According to MEAM (force field), MnFeCo in No. 156 has an elastic constant C44 of 45.05 GPa, a Poisson's ratio (Hill average) of 0.356, a longitudinal speed of sound in a polycrystal of 5.566 km/s, a transverse speed of sound in a polycrystal of 2.630 km/s and an elastic Debye temperature of 388.4 K. According to vdW-DF-C09, ordered Ge₀.₅Si₀.₅O₂(100) in No. 113 (6.5 Å thick) has a calculated smallest direct gap of 2.875 eV. At the r2SCAN level, AgCuIn₄(100) in No. 97 (10.3 Å thick) (remark: doubtful: it includes the strain energy of another functional's geometry) shows a surface energy of 0.58 J/m2. According to LAK, Sn3N4 in P31c has a calculated widest gap near the Fermi level of 1.006 eV and a calculated gap between filled and empty levels of 1.006 eV. When Sn3N4 (γ, spinel, Fd-3m) is measured, the band gap is 1.55 eV. According to WC, PtAuSn₈(100) in No. 21 (9.7 Å thick) (remark: doubtful: the cells may differ in a second way, such as a distortion that only some of them made, so their differences needn't come from the stated change) has a density of states within about 0.2 eV of the Fermi level of 0.508 states/eV per atom. At the PBE level, L11 NiCu(11-20) in No. 166 (6.3 Å thick) shows a work function of 4.55 eV. At the HSE06 level, ZrPtGe(110) in No. 216 (10.8 Å thick) shows an ionization potential of 4.17 eV. According to PBE+U, the point defect Mn_Zn in ZnPtF₆ in No. 148 (1/4 substitution) (remark: doubtful) has a calculated widest gap near the Fermi level of 1.279 eV. At the PBE level, ordered PbS₀.₇₅Se₀.₂₅(11-20) in No. 166 (8.4 Å thick) (remark: doubtful: it includes the strain energy of another functional's geometry) shows a surface energy of 0.27 J/m2. According to PBEsol, the (110) surface of Cu in Fm-3m (3.8 Å film) has a work function of 4.54 eV. In the lab, it shows a work function of 4.7 eV (fcc, (110) face). At the r2SCAN level, rock-salt zirconium mononitride in No. 225 shows a volume of 12.1 Å³/atom. When it is measured, the volume is 11.99 Å³/atom (diffraction). According to PBE, ordered Hf₀.₇₅Zr₀.₂₅O₂ in No. 4 has a hole mass (harmonic mean over directions) of 3.043 m_e. According to PBE+D3(BJ), LiBeAs in No. 129 has a calculated widest gap near the Fermi level of 0.992 eV and a calculated gap between filled and empty levels of 0.992 eV. According to LDA, In₂GaSb₃(010) in No. 44 (13.5 Å thick) (remark: doubtful: it includes the strain energy of another functional's geometry) has a surface energy of 0.55 J/m2. According to LDA, a neutral N vacancy in TiMoN2 in P-6m2 (36-atom cell, from the pure elements) has a formation energy of 4.14 eV. According to r2SCAN, the neutral point defect v_Zr (site 2 of 3) in Zr₄CN₃ in No. 123 ((001) biaxial strain ε = +2.4%, 32-atom cell, relative to the pure elements) (remark: doubtful) has a formation energy of 4.57 eV. At the PBE level, CdHgZnTe₃(010) in No. 8 (9.2 Å thick) shows an electron affinity of 4.05 eV. At the PBEsol level, the (11-20) surface of Na6SbBi in P-6m2 (8.0 Å film) shows a calculated band gap of 0.00 eV. At the r²SCANh level, Sr₂ZrTiO₆ in No. 87 shows a calculated band gap of 4.12 eV. According to HSE06@PBE, rutile stannic oxide(001) (4.8 Å thick) has an ionization potential of 7.62 eV. As measured, SnO2 (P42/mnm) has an ionisation energy of 7.9 eV (valence band maximum relative to vacuum). According to PBE0@PBE, a sheet of InBr in Cmcm (3 layers) has a calculated smallest direct gap of 2.734 eV. As measured, bulk InBr (Cmcm) has a smallest direct gap of 2.33 eV (2 K, polarised reflection). At the PBE level, the (100) surface of HfO2 in P42/nmc (5.4 Å film) shows an ionization potential of 4.76 eV. According to PBE0@PBE, a two-dimensional crystal of Sn₃S₄Se₂ in No. 12 (2-layer stack) has a calculated band gap of 2.25 eV. According to PBEsol, a neutral Cd vacancy (site 3 of 5) in Cd5SeTe4 in Cm (30-atom cell, from the pure elements) has a formation energy of 2.71 eV. According to PET-OMAD-S (machine-learned potential), TaNbAsP in No. 44 has a shear modulus (Hill average) of 92.11 GPa and a Young's modulus (Hill average) of 236.0 GPa. At the PBEsol+D3 level, Cl substituting for S (site 1 of 4) in In3GaS4 in P3m1 (25% Cl) shows a calculated gap between filled and empty levels of 0.000 eV. At the r2SCAN level, LaSO in Cmce shows a lattice constant a of 13.25 Å, a lattice constant b of 5.945 Å, a lattice constant c of 5.940 Å, a density of 5.308 g/cm³, a mean distance to the nearest neighbour of 2.289 Å and a shortest distance between two atoms of 2.093 Å. When it is measured, a = 13.215, b = 5.943, c = 5.938 Å (diffraction, on the paper's own axes). At the PBE level, the point defect As_S in CuGaSTe in No. 24 (1/8 substitution) shows a lattice constant a of 5.718 Å, a lattice constant b of 5.763 Å, a lattice constant c of 11.55 Å, a mean distance from the doped site to its 4 nearest neighbours of 2.423 Å and a change in volume per atom of 0.753 %. At the revPBE level, pyrite-type nickel disulfide(110) (7.8 Å thick) (remark: doubtful: it includes the strain energy of another functional's geometry) shows a surface energy of 0.30 J/m2. According to PBEsol, PdNiGeSi in No. 31 has a volume of 13.9 Å³/atom. At the PBE+D3(BJ) level, a two-dimensional crystal of ordered HfSe₀.₇₅S₁.₂₅ in No. 8 (2-layer stack) shows a mean distance to the nearest neighbour of 2.569 Å, a height between the outermost atoms of 9.196 Å and a mean spacing of the layers of 5.955 Å. According to PET-OMat-S (machine-learned potential), ordered Si₀.₂₅Ge₀.₇₅S₂ in No. 5 has a volume of 24.6 Å³/atom.